[GGA-PBE] ordered W0.5Mo0.5Se2 [No. 187], (0001) biaxial strain, ε_∥ = -1.2%: theoretical widest band gap in the vicinity of the Fermi level = 0.809 eV, theoretical gap between the highest occupied and lowest unoccupied levels = 0.809 eV; vs experiment: W0.5Mo0.5Se2 (monolayer, P63/mmc): optical gap 1.57 eV (monolayer, 300 K, photoluminescence)
[r²SCAN] Ni2ThP2 [No. 129]: lattice constant a = 4.107 Å, unit cell dimension c = 8.957 Å, calculated density = 9.044 g cm⁻³, mean distance to the closest neighbouring atom = 2.454 Å, shortest interatomic contact = 2.278 Å; vs experiment: a = 4.085, c = 9.08 Å (Guinier X-ray powder diffraction)